Calculations on β-silver molybdate with B3LYP yield a volume per atom of 15.3 Å3/atom. When Ag2MoO4 (Fd-3m) is measured, the volume is 14.45 Å³/atom (298 K, diffraction).

Calculations on alpha-tin monosulfide (space group Pnma, no. 62) with GGA-PBE yield a volume per atom of 25.6 Å3/atom. As measured, it has a volume of 24.54 Å³/atom (diffraction).